Computed values

MACE-MPA-0+D3(BJ) (machine-learned potential) run on Mg4GeSnO8 [P2/m] (remark: without LO-TO splitting) finished: top zone-centre optical mode = 700 cm-1
DFT (PBEsol) run on zinc-blende cadmium sulphide [F-43m, #216] (remark: without LO-TO splitting) finished: top zone-centre optical mode = 232 cm-1 [experiment: CdS (F-43m): highest zone-centre phonon = 246 cm⁻¹ (film, 4.1 nm, 100 K, in situ resonant Raman)]
PET-OMat-S (machine-learned potential) run on GeSe (germanium monoselenide), 2D slab, -2% biaxial strain in its plane (remark: doubtful: it relaxed to a cell whose proportions differ from the given one's by over 8%; without LO-TO splitting) finished: top zone-centre optical mode = 227 cm-1
DFT (PBEsol) run on cubic diamond (carbon) (remark: without LO-TO splitting) finished: top zone-centre optical mode = 1306 cm-1 [experiment: highest zone-centre phonon = 1332 cm⁻¹ (diamond, single crystal, T2g, Raman)]